DFT results

Formula & Space group & Case & Theory & Remark & Result & experimental value \\
\hline
ZrPtGe & F-43m & at 6 GPa & PBE & - & volume 19.3 Å³ per atom & ZrPtGe (Pnma) at ambient pressure: volume 16.91 Å³/atom (295 K, diffraction) \\
PbGeBr4 & C2/m & - & PBE & - & lowest optical phonon at the zone centre (negative if imaginary) -91.60 cm⁻¹ & - \\
Y2AuAlTe5 & P3m1 & - & rev-vdW-DF2 & - & density of states within about 0.2 eV of the Fermi level 0.238 states/eV per atom & - \\
Ti2PdCu & Pmm2 & using the Ti2PdAu cell parameters & PBEsol & - & mean distance to the nearest neighbour 2.718 Å; mean distance from the Cu site to its 12 nearest neighbours 2.798 Å & - \\
YAlN2 & P-6m2 & - & GW (G0W0 from PBE) & - & theoretical band gap 1.34 eV & - \\
SnGe2SiO8 & Pmmm & under biaxial strain of +1.5% in the (001) plane, other dimensions fixed & PBE0@PBE & - & theoretical smallest direct gap 3.471 eV & - \\
Zr10Al6O & P-31m & - & PBE & - & theoretical band gap 0.00 eV & - \\
SiC & P3m1 & - & GFN1-xTB (tight binding) & - & hole mass (harmonic mean over directions) 0.922 m_e & SiC (α, P63mc): hole mass 1 m_e (weighted average) \\
Rb4VSbO5 & Cm & - & PBE+U & - & lattice constant a 10.47 Å; lattice constant b 6.731 Å; lattice constant c 8.078 Å; β of the conventional cell 99.40 ° & - \\
AlB7N8 & Imm2 & - & vdW-DF2 & doubtful: it includes the strain energy of another functional's geometry & formation energy -1.29 eV per atom & - \\
HfTi3Si8 & Amm2 & - & rSCAN & - & density of states within about 0.4 eV of the Fermi level 0.262 states/eV per atom & - \\
MgZrN2 & R-3m & - & PBEsol & - & elastic constant C33 348.0 GPa; elastic constant C44 98.47 GPa; Poisson's ratio (Hill average) 0.217; longitudinal speed of sound in a polycrystal 8.309 km/s; transverse speed of sound in a polycrystal 4.995 km/s; elastic Debye temperature 732.7 K & - \\
Na3LiBr4 & P-43m & - & PW91 & - & static dielectric constant 4.2 & - \\
KLiTa2O6 & R32 & external pressure of 2 GPa & PBE & - & theoretical band gap 2.65 eV & - \\
Al3GaN4 & P3m1 & external pressure of 4.5 GPa & PBE+D3 & - & theoretical band gap 3.29 eV & Al0.75Ga0.25N (alloy, wurtzite, P63mc): band gap 5.25 eV (film, 300 K, deep-UV photoluminescence) \\
bcc Fe & Im-3m & - & AM05 & - & bulk modulus 216 GPa & bulk modulus 164 GPa (alpha (bcc), powder, 298 K, X-ray diffraction in diamond anvil cell) \\
InNbC2 & P63mc & - & r²SCAN & - & theoretical band gap 0.61 eV & - \\
B3 AlP & - & - & PBE & - & mean electronic relative permittivity 8.146; long-wavelength refractive index (mean over directions) 2.854; birefringence (extraordinary less ordinary index) 0.000 & electronic permittivity 7.5 (sphalerite, derived from refractive index measurements), refractive index 3.1 (sphalerite, 298 K, far infrared, below TO phonon (static)) \\
Pb2BiTaO6 & Pmm2 & - & r2SCAN+rVV10 & - & electron effective mass 0.54 electron masses & - \\
SiC3 & P-4m2 & - & GFN1-xTB (tight binding) & - & volume 8.2 Å³ per atom & - \\
hexagonal graphite (C) & - & +2% (0001) biaxial strain & rVV10 & doubtful & lowest optical phonon at the zone centre (negative if imaginary) -47.73 cm⁻¹ & - \\
B2NP & R3m & - & PBEsol & - & theoretical smallest direct gap 1.381 eV & - \\
rock-salt PbTe & - & under uniaxial strain of +1.2% in the [001] direction & PBE0 & - & theoretical band gap 1.72 eV & unstrained PbTe (rock-salt, Fm-3m): band gap 0.3 eV \\
In2PAs & P3m1 & +2% (0001) biaxial strain & r²SCAN & - & strain normal to the (0001) plane -1.130 % & - \\